Simulation summary

[GLLB-SC] monoclinic MgVAsO₆ (space group Cm): calculated Eg (direct) = 3.992 eV
[PBE] hcp Ni (space group P6₃/mmc): unit-cell edge length a = 2.483 Å, c = 4.088 Å, mass density = 8.930 g/cm3, average nearest-neighbor distance ⟨dNN⟩ = 2.483 Å; vs observed: a = 2.49 Å (α, hcp); Ni (Fm-3m): density = 8.902 g/cm³ (at STP)
[PET-MAD-S 1.6 (machine-learned potential)] rock-salt LaAs (space group Fm-3m), -1.5% biaxial strain in the (110) plane: average volume per atom = 28.5 Å³/atom; vs observed: unstrained LaAs (Fm-3m): volume = 28.72 Å³/atom (diffraction)
[PBE] tetragonal MnFeNi₆ (space group P4/mmm), uniaxial ε_[001] = +1.6%, ε⊥ = 0: average nearest-neighbor distance ⟨dNN⟩ = 2.514 Å, shortest bond length from Ni to its first coordination sphere = 2.513 Å, first-shell Ni bond distance (max.) = 2.559 Å